{"compound": "Sr2IrGa2", "space_group": "C2/m, no. 12", "method": "r²SCAN", "bulk modulus [GPa]": 47}
{"compound": "CdGa4Bi4S", "space_group": "Cm, no. 8", "system": "neutral bismuth vacancy (V(Bi)) (site 3 of 4), calculated in a cell of 30 atoms", "method": "HSE", "remark": "doubtful", "net spin moment of the cell [μB]": 0.001, "largest spin moment on one atom [μB]": 0.000}
{"compound": "Mg7NiO8", "space_group": "P4/mmm, no. 123", "system": "neutral oxygen vacancy (V(O)) (site 3 of 4), calculated in a cell of 32 atoms", "method": "HSE", "calculated gap between filled and empty levels [eV]": 1.257, "net spin moment of the cell [μB]": 4, "largest spin moment on one atom [μB]": 1.730}
{"compound": "YSc4InN6", "space_group": "P3m1, no. 156", "system": "titanium on the scandium site (Ti(Sc)) (site 3 of 4), 1 in every 12 substituted", "method": "GGA-PBEsol", "substitution energy [eV]": 0.32}
{"compound": "CuZr2Sb3", "space_group": "P-4m2", "method": "LDA", "density of states within about 0.4 eV of the Fermi level [states/eV per atom]": 0.555}
{"compound": "MgWRh6", "space_group": "P4/mmm, no. 123", "method": "r²SCAN", "lattice constant a [Å]": 5.438, "lattice constant c [Å]": 3.817}
{"compound": "CaSnO3", "space_group": "R-3", "system": "P substituting for O, 1 in 24", "method": "HSE", "lattice constant a [Å]": 5.540, "lattice constant c [Å]": 15.55, "mean distance from the doped site to its 4 nearest neighbours [Å]": 2.566, "change in volume per atom [%]": 3.326}
{"compound": "scheelite-type YVO4", "space_group": "I41/a, no. 88", "system": "ruthenium on the vanadium site (Ru(V)), 1 in every 4 substituted", "method": "DD-r2SCANH", "calculated gap between filled and empty levels [eV]": 2.813, "net spin moment of the cell [μB]": 1, "largest spin moment on one atom [μB]": 0.687}
{"compound": "RhTeBr", "space_group": "C2/m, no. 12", "system": "two-dimensional structure, 2 layers thick", "method": "rVV10", "mean electron mass [m_e]": 0.32}
{"compound": "Pt2CuAl6", "space_group": "Immm, no. 71", "system": "neutral aluminum on the platinum site (Al(Pt)), calculated in a cell of 36 atoms", "method": "GGA-PBEsol", "density of states within about 0.4 eV of the Fermi level [states/eV per atom]": 0.360}
{"compound": "Ba3Ru2BiO9", "space_group": "P-3m1, no. 164", "method": "HSE", "remark": "doubtful: the cells may differ in a second way, such as a distortion that only some of them made, so their differences needn't come from the stated change", "density of states within about 0.4 eV of the Fermi level [states/eV per atom]": 0.405}
{"compound": "Ti5Co4Al", "space_group": "P4/mmm, no. 123", "method": "r²SCAN", "remark": "doubtful: it relaxed to a cell whose proportions differ from the given one's by over 8%", "elastic constant C13 [GPa]": 112.5, "elastic constant C33 [GPa]": 218.1, "elastic constant C44 [GPa]": 94.38, "largest spin moment on one atom [μB]": 1.484, "Poisson's ratio (Hill average)": 0.271, "longitudinal speed of sound in a polycrystal [km/s]": 6.539}
{"compound": "LuNbO4", "space_group": "I41/amd, no. 141", "method": "MACE-MPA-0 (machine-learned potential)", "elastic constant C11 [GPa]": 229.6, "elastic constant C12 [GPa]": 105.0, "elastic constant C13 [GPa]": 81.12, "elastic constant C33 [GPa]": 223.5, "elastic constant C44 [GPa]": -85.80, "highest zone-centre vibration of the computed cell [cm⁻¹]": 884.5}
{"compound": "Ti5Zn4Ga", "space_group": "P4/mmm, no. 123", "method": "PET-OMat-S (machine-learned potential)", "volume [Å³/atom]": 15.6}
{"compound": "RuN2", "space_group": "Pnnm, no. 58", "system": "carbon on the nitrogen site (C(N)), 12.5% C doping", "method": "N12", "density of states within about 0.4 eV of the Fermi level [states/eV per atom]": 0.404}
{"compound": "Ru2CoCu", "space_group": "P-6m2, no. 187", "system": "(11-20) face, slab thickness = 3.9 Å", "method": "HSE", "density of states within about 0.2 eV of the Fermi level [states/eV per atom]": 0.338, "spin polarisation near the Fermi level [%]": -11.71, "largest spin moment on one atom [μB]": 2.261}
{"compound": "NbMoN2", "space_group": "P-6m2, no. 187", "method": "r2SCAN+SOC", "density of states within about 0.4 eV of the Fermi level [states/eV per atom]": 0.430}
{"compound": "In8PCAs6", "space_group": "Amm2", "system": "far pair", "method": "HSE", "calculated widest gap near the Fermi level [eV]": 0.395, "calculated gap between filled and empty levels [eV]": 0.000}
{"compound": "Nb3Pd", "space_group": "Cmmm, no. 65", "method": "HSE12s", "calculated band gap [eV]": 0.00}
{"compound": "cubic Hf3N4", "system": "molybdenum on the hafnium site (Mo(Hf)), 1 in every 12 substituted", "method": "WC", "calculated widest gap near the Fermi level [eV]": 0.330, "calculated gap between filled and empty levels [eV]": 0.000, "expt.": "undoped Hf3N4 (I-43d): band gap = 2.05 eV (soft X-ray absorption and emission spectroscopy)"}
{"compound": "U2Co2Al", "space_group": "P4/mbm, no. 127", "method": "GGA-PBEsol", "density of states within about 0.4 eV of the Fermi level [states/eV per atom]": 2.030}
{"compound": "Hf3Ge2", "space_group": "P4/mbm, no. 127", "system": "tungsten on the germanium site (W(Ge)), 1 in every 12 substituted", "method": "r2SCAN+SOC", "density of states within about 0.4 eV of the Fermi level [states/eV per atom]": 0.588}
{"compound": "In3AlGaP2As3", "space_group": "Pm, no. 6", "method": "MACE-MPA-0 (machine-learned potential)", "energy of formation [eV/atom]": -0.28}
{"compound": "YAu2In", "space_group": "P63/mmc, no. 194", "system": "(11-20) face, slab thickness = 9.4 Å", "method": "LDA", "calculated band gap [eV]": 0.00}